Formula	Space group	Case	Functional	Result	experimental value
VFe2Al	Fm-3m	-	DFT (r2SCAN)	calculated energy band gap 0.19 eV	-
Sr2MgB2O6	C2/m	-0.75% biaxial strain parallel to (010)	MACE-MPA-0 (machine-learned potential)	energy difference ΔE with respect to the unstrained lattice 0.846 meV/atom; average in-plane stress (σxx + σyy)/2 (tensile > 0) -1.589 GPa	-
orthorhombic magnesium germanium nitride	-	-	SevenNet-l3i5 (machine-learned potential)	average volume per atom 12.1 Å³ per atom	-
Ga2AlP3	I-4m2	+0.75% biaxial strain in the (001) plane	DFT-PBE	energy difference ΔE with respect to the unstrained lattice 0.927 meV/atom; average in-plane stress (σxx + σyy)/2 (tensile > 0) 0.961 GPa	-
In2B5P7	R3m	-	PET-OMAD-S (machine-learned potential)	E_f -0.12 eV atom⁻¹	-
ScBiFe2O6	R3	spins alternating (0001) planes	DFT-PBEsol	highest spin magnetic moment among all atomic sites 3.635 μ_B	-
In5NP4	R3m	-	DFT-PBE	theoretical density 4.866 g/cm^3; nearest-neighbor distance averaged over all atoms 2.459 Å; lattice parameter a 4.094 Å; cell parameter along the c axis 50.22 Å; average first-shell bond length around the In site 2.506 Å	-
Cd2Zn3Se2Te3	Cm	-	DFT (r2SCAN)	theoretical density 5.589 g/cm^3; nearest-neighbor distance averaged over all atoms 2.561 Å; lattice parameter a 14.32 Å; b-axis length 4.317 Å; cell parameter along the c axis 10.59 Å; conventional-cell β 119.2 degrees	-
ZrCoBi	F-43m	-	GW (G0W0 from PBEsol)	calculated energy band gap 1.19 eV	-
HfVO4	Pc	at a pressure of 7.5 GPa	DFT-PBEsol	calculated energy band gap 0.00 eV	-
Sr2HfZrO6	P4/m	-	MACE-MPA-0 (machine-learned potential)	lowest zone-centre optic mode frequency (negative when imaginary) 23.88 1/cm	-
rutile GeO2	P42/mnm	at 2.5 GPa	r2SCAN+rVV10	calculated smallest direct gap 2.437 eV	GeO2 (rutile, P42/mnm) at ambient pressure: band gap 4.68 eV (10 K, optical absorption)
BiSbTe3	-	2D sheet	TPSS	electron affinity χ 4.27 eV	-
In4GaBP6	Cm	-	PET-OMAD-S (machine-learned potential)	lowest zone-centre optic mode frequency (negative when imaginary) 48.52 1/cm	-
In2GaAlO6	P-6m2	-	PBEsol+D3(BJ)	direction-averaged hole mass mh (harmonic mean) 1.822 m₀	-
LiCuGa2Se4	I-4	-	B3LYP	calculated energy band gap 2.41 eV	-